KCdCl3 (R-3m) by vdW-DF3-opt2 → formation energy -1.57 eV per atom; vs expt.: KCdCl3 (Pnma): formation enthalpy -844.7 kJ/mol (298 K, quoted from Glushko's handbook)